Computed values

- SmNaO2 in R-3m, constrained to the SmCuO2 lattice: r²SCAN mean density of states in a window of roughly ±0.2 eV centred on E_F 1.237 states/eV per atom, average Fermi velocity 0.472 10⁵ m/s, spin polarisation of the electronic states near the Fermi level 98.68 %, highest spin moment of any atom 4.850 μ_B
- Ti2Mn2Ir2GaAl in P-4m2, on the lattice of Ti2Mn2Co2GaAl: r²SCAN (remark: doubtful) mean density of states in a window of roughly ±0.2 eV centred on E_F 0.795 states/eV per atom, spin polarisation of the electronic states near the Fermi level -37.69 %, highest spin moment of any atom 3.124 μ_B, orbital contribution to the magnetic moment of the most magnetic element 0.064 μ_B
- Fe3Si2 in R-3m: r²SCAN mean density of states in a window of roughly ±0.2 eV centred on E_F 0.562 states/eV per atom, spin polarisation of the electronic states near the Fermi level -13.92 %, highest spin moment of any atom 2.040 μ_B
- NaMnSb2 in P4/nmm: r²SCAN mean density of states in a window of roughly ±0.2 eV centred on E_F 0.509 states/eV per atom, highest spin moment of any atom 4.147 μ_B
- Pt4Al5In in Cm: HSE mean density of states in a window of roughly ±0.2 eV centred on E_F 0.152 states/eV per atom
- NbCr3Al2C2 in P3m1: GGA-PBEsol mean density of states in a window of roughly ±0.2 eV centred on E_F 0.718 states/eV per atom, G_H 134.7 GPa, modulus of elasticity (Hill average) 327.8 GPa, c11 363.4 GPa, c12 90.99 GPa, c13 120.0 GPa
- Ta4Pd3Au in Pm, (100) plane strained biaxially by +1%: r²SCAN mean density of states in a window of roughly ±0.2 eV centred on E_F 0.606 states/eV per atom
- CaYPt2Ga in Imm2: HISS mean density of states in a window of roughly ±0.2 eV centred on E_F 0.482 states/eV per atom
- Sc5Sn4 in C2/m: HSE mean density of states in a window of roughly ±0.2 eV centred on E_F 0.487 states/eV per atom
- In2B3N4As in Imm2, (001) plane strained biaxially by +3%: rev-vdW-DF2 (remark: doubtful: the k-mesh, or the interpolation on it, may be too coarse) mean density of states in a window of roughly ±0.2 eV centred on E_F 0.248 states/eV per atom
- TaCo2Al in Fm-3m: r2SCAN+SOC mean density of states in a window of roughly ±0.2 eV centred on E_F 0.204 states/eV per atom, highest spin moment of any atom 1.150 μ_B, largest orbital moment magnitude on any atom 0.046 μ_B; vs measured: ordered moment 0.75 μB (for Co)
- Hf2Ta3Sb4 in Cm: MS2 mean density of states in a window of roughly ±0.2 eV centred on E_F 0.582 states/eV per atom